We ran HSE06 on the (100) surface of AlNbO4 in P21 (4.9 Å film) and found that its computed smallest direct gap is 4.538 eV.
When a (001) slab of clinopyroxene MgGeO3 in C2/c, No. 15 (t_film = 5.1 Å) is calculated with HSE06@PBE, the computed smallest direct gap is 4.718 eV. Measurements on bulk MgGeO3 (Pbca) find an optical gap of 5.68 eV (polycrystal, 295 K, diffuse reflectance).
We ran PBE0@PBE on a (110) slab of zinc-blende Si0.5Ge0.5 (film thickness: 15.8 Å, termination: H) and found that its computed smallest direct gap is 2.217 eV.
We ran r2SCAN on monoclinic ordered GaAs0.5P0.5 in Cm, No. 8 and found that its computed smallest direct gap is 1.389 eV. In the lab, GaAs0.5P0.5 (alloy, F-43m) shows a smallest direct gap of 2.04 eV (polycrystal, 1e+17 carriers per cm³, 300 K, electroreflectance).
We ran HSEsol on alpha-quartz GeO2 in P3221, No. 154 and found that its computed smallest direct gap is 5.388 eV. Experimentally, it has a band gap of 6.6 eV (hexagonal, quartz type).
When a (11-20) slab of wurtzite MgSe in P63mc, No. 186 (t_film = 6.3 Å) is calculated with HSE06@PBE, the computed smallest direct gap is 3.713 eV. When bulk MgSe (zinc blende, F-43m) is measured, the band gap is 4.05 eV (300 K).
We ran HSE06@PBE on a (100) slab of orthorhombic MgCd2S3 in Pmn21, No. 31 (t_film = 6.1 Å) and found that its computed smallest direct gap is 3.149 eV.
We ran PBE on a (100) slab of tetragonal In3AsSb2 in I-4m2, No. 119 (t_film = 6.9 Å) and found that its computed smallest direct gap is 0.574 eV.
We ran PBE0 on a (001) slab of monoclinic Ca2VN3 in C2/c, No. 15 (t_film = 5.7 Å) and found that its computed smallest direct gap is 3.398 eV.
We ran PBE0 on the (100) surface of SrBiO2Cl in Cmcm (11.4 Å film) and found that its computed smallest direct gap is 3.582 eV. In experiments on bulk SrBiO2Cl (Cmcm), the band gap is 3.5 eV (powder).
When SnGeO4 in P-421m is calculated with PBE0@PBE, the computed smallest direct gap is 3.115 eV.
When the (010) surface of Sc3In2GaN6 in C2/m (14.4 Å film) is calculated with HSE06, the computed smallest direct gap is 1.679 eV.
When a (11-20) slab of rhombohedral ordered Sc0.5Al0.5N in R3m, No. 160 (t_film = 6.6 Å) is calculated with BLYP, the computed smallest direct gap is 1.912 eV.
When tetradymite (Bi2Te2S) in R-3m is calculated with PBE+D3(BJ) (remark: doubtful: the gap is so narrow that the bands may be crossed or inverted), the computed smallest direct gap is 0.097 eV. Experiment gives Bi2Te2S (R-3m) a band gap of 0.22 eV (polycrystal, from the Seebeck coefficient against temperature).
We ran PBEsol on a (110) slab of cubic K2SiF6 (t_film = 8.6 Å) and found that its computed smallest direct gap is 6.857 eV. In the lab, bulk K2SiF6 (Fm-3m) shows an optical gap of 9.6 eV (powder, 7.3 K, exciton peak in synchrotron VUV luminescence excitation spectrum).
We ran rev-vdW-DF2 on a two-dimensional crystal of rhombohedral Bi2SeTe2 in R3m, No. 160 (2-layer slab) and found that its computed smallest direct gap is 0.551 eV. In experiments on bulk Bi2SeTe2 (kawazulite, rhombohedral tetradymite-type, R-3m), the band gap is 0.3 eV (single crystal, 295 K, infrared reflectance with Kramers-Kronig analysis).